Calculated properties

compound  symmetry  case  theory  remark  result  measured
CaCu5-type lanthanum pentanickel  -  -  LAK  -  net magnetization 0.3 μB/atom  -
Hf₃Zr₂C₂N₃  Cm  (100) plane strained biaxially by -3%  DFT-PBE  -  lattice parameter a 10.91 angstrom; unit-cell edge length b 3.160 angstrom; lattice parameter c 7.751 angstrom; mass per unit volume 11.11 g/cc; average distance from each atom to its closest neighbor 2.244 angstrom; shortest center-to-vertex distance in the Zr coordination polyhedron 2.245 angstrom  -
SrPbHf₂O₆  Pmm2  in the BaPbHf₂O₆ lattice  LAK  doubtful  electron band mass 0.98 mₑ  -
ordered PdGe₀.₅Si₀.₅  Pmn2₁  -  MS2  -  DOS within ~0.2 eV of EF 0.279 states/eV per atom  -
ScSbSe₂Te  -  atomically thin sheet  r²SCAN+D3(BJ)  doubtful  electron affinity χ 4.0 eV  -
Ta₂Nb₂AsBi₃  C2  (001) plane strained biaxially by +2%  DFT-PBEsol  -  DOS within ~0.2 eV of EF 0.296 states/eV per atom  -
TiW  Pm3̄m  (001) plane strained biaxially by -0.5%  DFT-PBE  -  DOS within ~0.2 eV of EF 1.672 states/eV per atom; average vF 4.442 10⁵ m/s; energy relative to the unstrained structure 0.517 meV/atom; avg. in-plane stress (+ = tension) -0.931 GPa  -
La2Sc2InGa2N7  Imm2  on the lattice of Y2Sc2InGa2N7  DFT-PBEsol  doubtful: the gap is so narrow that the bands may be inverted  harmonic mean of the directional hole effective masses 0.583 mₑ  -
InGaO3  P63/mmc  -  PBE0@PBE  -  calculated direct band gap 3.756 eV  InGaO3 (β-Ga2O3 type, C2/m): band gap 3.3 eV (approximate)
ordered Cd₀.₅Zn₀.₅F₂  -  atomically thin sheet, uniaxially strained by +2.4% along a shortest lattice vector  PBE+SOC  -  E_vac − E_VBM 8.6 eV  -
VMoS5  I4mm  -  DFT-PBE  -  DOS within ~0.2 eV of EF 0.673 states/eV per atom  -
ordered MoS₀.₅Se₁.₅  P3̄m1  (0001) plane strained biaxially by +0.75%  r²SCAN+D3(BJ)  doubtful  electron band mass 0.68 mₑ  -
MgZnO2  P3m1  +3.6% biaxial strain in the (0001) plane  DFT-PBE  -  energy relative to the unstrained structure 17.09 meV/atom; avg. in-plane stress (+ = tension) 5.683 GPa  -
MnBiS₂Cl  C2/m  ε_biax = +3% in the (001) plane, all other strains zero  SCAN  -  net magnetization 1.0 μB/atom  -
Co₂Al₉  P2₁/c  -  AM05  doubtful: it includes the strain energy of another functional's geometry  formation energy per atom -0.3 eV/atom  formation enthalpy -330 kJ/mol
hcp copper  -  -  WC  -  DOS within ~0.2 eV of EF 0.326 states/eV per atom; average vF 9.562 10⁵ m/s  -
PbSi₅Ge₆  Pmm2  -  DFT (r2SCAN)  doubtful: it includes the strain energy of another functional's geometry  formation energy per atom 0.1 eV/atom  -
TiSi (titanium monosilicide)  Fm3̄m  -  RPBE  -  DOS within ~0.2 eV of EF 0.303 states/eV per atom; average vF 3.363 10⁵ m/s  -
In₃Ga₂P₃As₂  Imm2  (001) plane strained biaxially by +1%  DFT-PBEsol  -  longest In–X distance (X = first-shell neighbor) 2.608 angstrom; lattice strain Δd/d0 of the (001) planes -1.038 %  -
VOTe  Cmmm  in the VOSe lattice  DFT-PBEsol  -  DOS within ~0.2 eV of EF 0.460 states/eV per atom; spin polarization near the Fermi level 34.81 %; largest on-site spin moment 1.251 μB  -
Ti4MoAl3  Cm  -2% biaxial strain in the (100) plane  DFT-PBEsol  -  energy relative to the unstrained structure 9.202 meV/atom; avg. in-plane stress (+ = tension) -4.157 GPa  -
chalcopyrite AGSe  -  -  DFT (r2SCAN)  -  bulk modulus K 58 GPa  bulk modulus 59.8 GPa (chalcopyrite)
Fe4CoNi3  I4/mmm  +3% uniaxial strain along [001], other dimensions held  DFT-PBEsol  -  average distance from each atom to its closest neighbor 2.481 angstrom; shortest center-to-vertex distance in the Ni coordination polyhedron 2.481 angstrom; longest Ni–X distance (X = first-shell neighbor) 2.511 angstrom  -
PdPt₃Si₄  Pm  -  DFT-PBE  -  average distance from the Pt site to its 10 nearest neighbors 2.691 angstrom  -
TaNbVSi₆  P2  -  PET-OMat-S (machine-learned potential)  without LO-TO splitting  ω_max(Γ) 417 cm⁻¹  -
Pb₃AsPO₈  R3m  -  rev-vdW-DF2  -  atomic volume 14 Å³/atom  -
ordered Hf₀.₅Zr₀.₅O₂  I4₁/a  -  DFT (LDA)  -  calculated energy gap 4.2 eV  -
ordered Ge₁.₅Si₁.₅N₄  Pm  (001) plane strained biaxially by -0.75%  DFT-PBEsol  -  energy relative to the unstrained structure 1.648 meV/atom; avg. in-plane stress (+ = tension) -2.987 GPa  -
cubic Laves phase NaPt₂  -  -  AM05  -  formation energy per atom -0.3 eV/atom  -
Au₃Ni  Pm3̄m  in the Pt₃Ni lattice  DFT-PBE  doubtful  net magnetization 0.0 μB/atom  -
CdZnSe2  P3m1  -0.5% biaxial strain in the (0001) plane  Stillinger-Weber (force field)  without LO-TO splitting  ω_max(Γ) 320 cm⁻¹  -
Na₂ZnSi₂O₆  Fdd2  uniaxial [010] strain of +0.75%  DFT-PBE  -  lattice parameter a 7.205 angstrom; unit-cell edge length b 21.82 angstrom; lattice parameter c 7.521 angstrom; mass per unit volume 2.961 g/cc; average distance from each atom to its closest neighbor 1.783 angstrom; shortest center-to-vertex distance in the Zn coordination polyhedron 1.962 angstrom  Na2ZnSi2O6 (Fdd2): a = 7.12, b = 21.503, c = 7.4 Å (diffraction, on the paper's own axes); unstrained Na2ZnSi2O6 (zinc chkalovite, Fdd2): density 3.1 g/cm³